Q: What does r²SCAN+rVV10 give for rubidium potassium lead sulfide (RbKPb2S3) (space group Cc)?
A: The magnetic moment is 0.00 μB per atom.

Task: estimate the r²SCAN+rVV10 result for strontium nickel oxide (Sr2Ni5O12) (space group C2/m).
Answer: ΔEf -1.47 eV atom⁻¹

Task: estimate the PBEsol+DMFT at 1200 K with a fixed double counting, paramagnetic result for iron arsenide (Fe7As) (space group Im-3m) (double counting: fixed, kelvin: 1200).
Answer: DMFT spectral gap in the paramagnetic state 0.0 eV, largest dynamically screened local magnetic moment along a single axis in the paramagnetic phase (DMFT) 2.3 Bohr magnetons and largest single-axis instantaneous local moment from dynamical mean-field theory 2.60 Bohr magnetons

Q: What does PBE give for the Mg-Pd-Ag compound Mg2PdAg (space group Fm-3m)?
A: The mean atomic volume is 17.3 Å³/atom.

Q: What does r²SCAN+U give for NiIrO4 (space group Cmmm)?
A: The mean atomic volume is 10.4 Å³/atom.

Task: estimate the r2SCAN result for technetium germanide (Tc3Ge) (space group Pm-3m) (non-spin-polarized).
Answer: ΔEf 0.24 eV atom⁻¹

Q: What does r²SCAN+U give for lithium manganese(III) oxide (space group Pmmn)?
A: The largest local moment is 3.27 Bohr magnetons, the net magnetization is 0.00 T and the energetic preference for ferromagnetism over the lowest-lying alternative ordering is -93 meV per magnetic atom.
When it is measured, the ordered moment is 3.69 μB (for Mn, 11 K, neutron powder diffraction).

Q: What does PBEsol give for mercury oxide (Hg3O2) (space group P-1)?
A: The magnetic moment is 0.00 μB per atom.

Q: What does PBE give for Ge3Sb4O12 (space group R3)?
A: The magnetic moment is 0.00 μB per atom.

Task: estimate the r2SCAN result for lanthanum rhodium silicide (La3Rh2Si3) (space group Cmcm).
Answer: ΔEf -0.90 eV atom⁻¹

Q: What does r2SCAN give for the Hf-Co-Zn compound HfCo2Zn (space group Fm-3m)?
A: The bulk modulus K is 143 GPa.

Task: estimate the r²SCAN+U result for sodium iron gold oxide (Na4FeAu3O8) (space group C2/m).
Answer: mass density 6.92 g/cc and energy above the lowest-energy combination of other phases 70 meV atom⁻¹

Q: What does r2SCAN give for Al3BC (space group R3m)?
A: The mean atomic volume is 12.2 Å³/atom.

Task: estimate the r2SCAN result for scandium beryllium silicide (ScBeSi) (space group P-62m).
Answer: ΔEf -0.44 eV atom⁻¹

Task: estimate the r2SCAN result for barium chromium oxide (BaCr2O4) (space group P2_1/m).
Answer: largest local moment 2.38 Bohr magnetons, net magnetization 0.00 T and energetic preference for ferromagnetism over the lowest-lying alternative ordering -35 meV per magnetic atom

Q: What does PBE give for NaCoPO4 (space group Aem2)?
A: The mean atomic volume is 14.2 Å³/atom.
Experimentally, NaCoPO4 (P21/c) has a volume of 13.75 Å³/atom (150 K, diffraction).

Task: estimate the r²SCANh result for copper cobaltite (space group I4_1/amd).
Answer: theoretical direct gap Eg^dir 1.87 eV and mass density 6.41 g/cc
When CuCo2O4 (spinel, Fd-3m) is measured, the optical gap is 1.38 eV (powder, direct transition, 32 nm crystallites, diffuse reflectance).

Task: estimate the optB86b-vdW result for AuTe2Br (space group Cmcm).
Answer: mass density 7.74 g/cc, energy above the lowest-energy combination of other phases -37 meV atom⁻¹ and N(EF) 0.10 per eV per atom

Task: estimate the r²SCAN+U result for potassium gold molybdenum fluoride (K2AuMoF6) (space group P-3m1).
Answer: magnetic moment 0.00 μB per atom

Q: What does r2SCAN give for TaReGe (space group Ima2)?
A: The ΔEf is -0.22 eV atom⁻¹.

Task: estimate the r²SCAN+D4 result for germanium tetrahydride (space group P2_12_12_1).
Answer: mean atomic volume 13.4 Å³/atom

Q: What does HSEsol give for SrLa2Se4 (space group P2/m)?
A: The ΔEf is -2.21 eV atom⁻¹.

Task: estimate the HSE06 result for barium iridium tantalum selenide (Ba2IrTaSe6) (space group R-3).
Answer: theoretical direct gap Eg^dir 0.55 eV

Task: estimate the HSE06+D3 result for ordered SrI0.5Cl1.5 (space group P3m1).
Answer: theoretical direct gap Eg^dir 5.60 eV, mass density 3.59 g/cc and energy above the lowest-energy combination of other phases 63 meV atom⁻¹

Task: estimate the r2SCAN result for cesium europium niobium oxide (CsEuNb2O7) (space group Pmm2).
Answer: bulk modulus K 75 GPa

Q: What does r²SCANh give for K2PdH4 (space group I4/mmm)?
A: The theoretical energy gap is 3.76 eV.

Q: What does HSE06 with spin-orbit coupling give for CsK2Lu3O6 (space group C2/m)?
A: The HSE06+SOC band gap is 4.59 eV, the VBM spin splitting (HSE06) is 0.000 meV, the Rashba spin-orbit coupling parameter at the top of the valence band in HSE06 is 0.00 eV Å, the CBM spin splitting (HSE06) is 0.000 meV, the Rashba parameter at the conduction band minimum (HSE06) is 0.00 eV Å and the valley splitting energy at the top of the valence band with the HSE06 hybrid functional is 0.000 meV.

Q: What does PBE give for cesium nickel chromium fluoride (CsNiCrF6) (space group F-43m)?
A: The largest local moment is 2.46 Bohr magnetons, the net magnetization is 0.43 T and the energetic preference for ferromagnetism over the lowest-lying alternative ordering is 16.8 meV per magnetic atom.

Task: estimate the HSE06 result for Sm2O3 (space group C2/m) (remark: 4f levels left out).
Answer: theoretical energy gap 5.26 eV
In experiments on Sm2O3 (B-form, C2/m), the optical gap is 5.04 eV (film, 298 K, UV absorption edge).

Q: What does r²SCAN+rVV10 give for ordered Cs0.6Rb0.4Br0.4Cl0.6 (space group I4/mmm)?
A: The ΔEf is -2.17 eV atom⁻¹.

Task: estimate the r2SCAN result for NaSbSe2 (space group Fdd2).
Answer: mean atomic volume 26.8 Å³/atom

Q: What does PBE give for the Cr-Pt-Au-Zn compound CrPt2AuZn2 (space group P4mm)?
A: The ΔEf is -0.35 eV atom⁻¹.